formula & symmetry & case & expt. & theory & result \\
\hline
Ni$_{3}$Sn$_{4}$ & C2/m, #12 & external pressure of 6 GPa & Ni3Sn4 (C2/m) at ambient pressure: volume 17.86 Å³/atom (diffraction) & LDA & volume 16 Å³/atom \\
Li2TlBiCl6 & Fm-3m & - & - & PBEsol & hole mass (harmonic mean over directions) 0.161 m_e \\
InGaN$_{2}$ & P3m1, #156 & - & - & PBE & lattice constant a 3.398 Å; lattice constant c 5.562 Å; density 6.345 g/cm³; mean distance to the nearest neighbour 2.017 Å \\
GaAlN$_{2}$ & R$\bar{3}$m, #166 & under biaxial strain of -1% in the (0001) plane & - & PBE0@PBE & computed smallest direct gap 5.113 eV \\
LaPtAl$_{3}$ & I4mm, #107 & - & - & PET-MAD-S 1.6 (machine-learned potential) & elastic constant C44 42.57 GPa; Poisson's ratio (Hill average) 0.297; longitudinal speed of sound in a polycrystal 4.391 km/s; transverse speed of sound in a polycrystal 2.360 km/s; elastic Debye temperature 287.1 K \\
FePtNiGa & F$\bar{4}$3m, #216 & - & - & PBEsol & magnetic moment 0.8 μB/atom \\
HfZr$_{2}$SnO$_{8}$ & Pmm2, #25 & - & - & PBE & formation energy -2.9 eV/atom \\
gupeiite (triiron silicide) & - & fixed Fe$_{3}$Ga cell & unstrained Fe3Si (DO3, Fm-3m): saturation moment per atom 1.2 μB (extrapolated to 0 K) & PBEsol & magnetic moment 1.3 μB/atom \\
WSiC$_{2}$ & P3m1, #156 & - & - & r2SCAN & density of states within about 0.2 eV of the Fermi level 0.249 states/eV per atom; mean Fermi velocity 4.857 10⁵ m/s \\
Gd$_{3}$Y$_{3}$Fe$_{23}$ & R3m, #160 & - & - & PBE+U & lattice constant a 8.516 Å; lattice constant c 20.87 Å \\
silicon diselenide & Ibam, #72 & -1.2% strain applied along the [001] axis & - & PBE+D3 & computed smallest direct gap 1.926 eV \\
Nb$_{4}$CN$_{2}$ & I4/mmm, #139 & under biaxial strain of +0.75% in the (001) plane & - & PBE & volume 12 Å³/atom \\